{"formula": "Li2AgSn(110)", "sg": "#225", "case": "8.9 Å thick", "xc": "DFT (PBE)", "work function [eV]": 3.5}
{"formula": "Ge3Si3P4As2", "sg": "#8", "case": "nanosheet, 1-layer slab", "xc": "PBE+D3(BJ)", "formation energy [eV per atom]": 0.0}
{"formula": "MnSeO3", "sg": "Pnma", "xc": "HSE06 hybrid DFT", "remark": "not the ground state", "net magnetic moment [μB per atom]": 1.0}
{"formula": "Zr2InC MAX phase", "case": "neutral Zr-on-In antisite defect, 32 atoms per supercell, pure elements as reference", "xc": "DFT (PBEsol)", "formation energy [eV]": 1.4}
{"formula": "rock-salt CdO", "case": "N-on-O substitution, 1/16 substitution", "xc": "PBE+D3(BJ)", "remark": "doubtful: the moment doesn't fit the electron count, so bands are partly filled on this k-mesh", "net spin moment of the cell [μB]": 0.852, "largest spin moment on one atom [μB]": 0.332}
{"formula": "WGeSi", "sg": "#107", "xc": "RPBE", "density of states within about 0.4 eV of the Fermi level [states/eV per atom]": 0.188}
{"formula": "As2Se3", "sg": "#12", "case": "nanosheet, 2-layer", "xc": "PBE+D3(BJ)", "ionization potential [eV]": 5.1}
{"formula": "theta-Al2O3(001)", "case": "5.4 Å thick", "experimental value": "Al2O3 (phase not stated): mean surface energy = 0.905 J/m² (face)", "xc": "SevenNet-l3i5+D3(BJ) (machine-learned potential)", "surface energy [J/m²]": 1.3}
{"formula": "Pt3TeS3Se2", "sg": "#8", "case": "neutral Se vacancy (site 2 of 2), supercell of 27 atoms", "xc": "PBE+D3(BJ)", "density of states within about 0.4 eV of the Fermi level [states/eV per atom]": 0.295}
{"formula": "Ba2SnRuO6", "sg": "#123", "xc": "DFT (PBE)", "net magnetic moment [μB per atom]": 0.2}
{"formula": "Ga2AlN2As", "sg": "#156", "case": "C-on-N substitution (next to 4 Ga), 1/8 substitution", "xc": "DFT (PBEsol)", "lattice constant a [Å]": 3.377, "lattice constant c [Å]": 8.798, "mean distance from the doped site to its 4 nearest neighbours [Å]": 1.985, "change in volume per atom [%]": -0.246}
{"formula": "WC", "sg": "Fm-3m", "experimental value": "WC (P-6m2): volume = 10.38 Å³/atom (300 K, diffraction)", "xc": "DFT-LDA", "volume [Å³ per atom]": 10}
{"formula": "In4TeSeS2", "sg": "R3m", "case": "As substituting for Te, 1 in 4", "xc": "PBE+D3(BJ)", "remark": "doubtful: the moment doesn't fit the electron count, so bands are partly filled on this k-mesh", "net spin moment of the cell [μB]": 0.517, "largest spin moment on one atom [μB]": 0.097}
{"formula": "AuCuSb2(10-10)", "sg": "#164", "case": "3.7 Å thick", "xc": "DFT (PBEsol)", "density of states within about 0.2 eV of the Fermi level [states/eV per atom]": 0.247}
{"formula": "TaNbO5", "sg": "#12", "case": "neutral Nb vacancy, 28 atoms per supercell, pure elements as reference", "xc": "MACE-MPA-0 (machine-learned potential)", "formation energy [eV]": 12.1}
{"formula": "ZrTiSi4", "sg": "Amm2", "case": "Al substituting for Si (site 4 of 4), 1 in 20", "xc": "DFT-LDA", "remark": "doubtful: it includes the strain energy of another functional's geometry", "substitution energy [eV]": 0.1}